First-principles data

| formula | space group | theory | computed VBM–CBM gap [eV] | experiment |
|---|---|---|---|---|
| LaPtGe | #194 | HSE03+SOC | 0.00 | LaPtGe (I41md): band gap 0 eV (a metal, no gap) |
| Ca3BeN2O | #123 | BLYP | 1.40 | - |